normal spinel magnesium aluminate | PBEsol | top Γ-point phonon frequency ν_max with the long-range dipole-dipole (LO-TO) correction 827 cm^-1
hcp Tb (space group P63/mmc) | BLYP | atomic volume 33.5 Å³/atom; vs measured: volume = 32.13 Å³/atom (diffraction)
LaPdBi (space group F-43m) | HSE06+D3 | isotropic modulus of rigidity 43.4 GPa | orientation-averaged Young's modulus 112 GPa | isotropic Poisson ratio ν 0.291 | elastic modulus C11 161 GPa | elastic modulus C12 53.6 GPa | elastic modulus C13 53.6 GPa; vs measured: Young's modulus = 83 GPa (half-Heusler, polycrystal, PEM)
fluorite-type AuGa2 | OFR2 | isotropic modulus of rigidity 17.6 GPa | orientation-averaged Young's modulus 49.9 GPa | isotropic Poisson ratio ν 0.417 | elastic modulus C11 115 GPa | elastic modulus C12 92.4 GPa | elastic modulus C13 92.4 GPa
hcp Gd (space group P63/mmc) | PBE0 | atomic volume 34.9 Å³/atom; vs measured: volume = 33.10 Å³/atom (diffraction)
B2 TmZn | rVV10 | ΔHf -0.36 eV/atom
red bronze KMo3O9 (space group C2/m) | BLYP (remark: it relaxed far from the starting structure) | spin magnetic moment of Mo 0.00 Bohr magnetons
wakefieldite (cerium vanadate) | PBE+U | K0 95 GPa; vs measured: bulk modulus = 125 GPa (zircon, powder, 300 K, high-pressure synchrotron XRD)